Measurements on AlF3 (R-3c) find a band gap of 11.0 eV (approximate value). When AlF$_3$ in Pm$\bar{3}$m is calculated with DFT (PBEsol), the computed direct band gap is 8.416 eV. We ran DFT (PBEsol) on Tl2LiMnH6 in P-3m1 (at 6 GPa) and found that its unit-cell edge length a is 4.800 Å, its volumetric mass density is 8.211 g/cm³, its ⟨d$_{NN}$⟩ is 1.824 Å, its minimum first-shell distance around Tl is 2.423 Å, its maximum distance from Tl to its first-shell neighbors is 2.652 Å and its relative change in volume ΔV/V$_0$ is -16.82 %. When C$_{34}$H$_{22}$S$_4$ in C2/m (P = 1 GPa) is calculated with SCC-DFTB+LJ (tight binding), the computed energy band gap is 0.94 eV. As measured, C8H8OS2 (P-1) has a volume of 10.56 Å³/atom (123 K, diffraction). When C$_8$H$_8$OS$_2$ in P$\bar{1}$ is calculated with rVV10, the atomic volume is 10.2 Å3/atom. We ran DFT (PBEsol) on MnPdNiGa in I$\bar{4}$m2 and found that its formation energy is -0.34 eV atom⁻¹. We ran MACE-MPA-0 (machine-learned potential) on AgRuNi$_2$C in P4/mmm and found that its bulk modulus B is 183 GPa. When RbKCu$_4$Cl$_4$I$_2$ in Pm (biaxial ε$_∥$ = +1.5%, (100) plane) is calculated with r2SCAN meta-GGA, the atomic volume is 26.6 Å3/atom. When HfZrN$_2$ in C2/m (biaxial ε$_∥$ = +0.5%, (001) plane) is calculated with r2SCAN meta-GGA, the computed energy band gap is 0.00 eV. We ran PET-OMat-S (machine-learned potential) on HfTiZr$_4$Si$_4$ in P4/m and found that its formation energy is -0.86 eV atom⁻¹. We ran DFT (PBEsol) on Na2AgAuS2 in P-6m2 (remark: without LO-TO splitting) and found that its top zone-centre optical mode is 228 cm-1. We ran HSE06 hybrid DFT on Zr$_2$Nb$_3$CrN$_6$ in P3m1 and found that its density of electronic states g(E) within roughly 0.4 eV on either side of the Fermi level is 0.297 states/eV per atom, its spin polarization ratio near the Fermi energy is -11.21 % and its highest spin moment of any atom is 2.416 Bohr magnetons. We ran PET-OMat-S (machine-learned potential) on La$_2$Ru$_2$GaSi in P4mm and found that its atomic volume is 22.4 Å3/atom. When SrMgSi4 in P6/mmm is calculated with rSCAN, the density of electronic states g(E) within roughly 0.2 eV on either side of the Fermi level is 0.438 states/eV per atom. When Cd3Hg2S5 in Imm2 (+1.5% biaxial strain in the (001) plane, other dimensions held) is calculated with r2SCAN meta-GGA, the harmonic mean of the directional hole effective masses is 0.234 mₑ, the total energy per atom referenced to zero strain is 3.918 meV/atom and the average in-plane stress (tensile positive) is 1.771 GPa. We ran DFT (PBEsol) on MgHgS$_2$ in Cm (biaxial ε$_∥$ = +2%, (001) plane) and found that its computed direct band gap is 1.047 eV. We ran r2SCAN meta-GGA on As$_2$O$_3$ in P6$_3$mc (P = 12 GPa) and found that its median energy of optical excitations is 5.697 eV.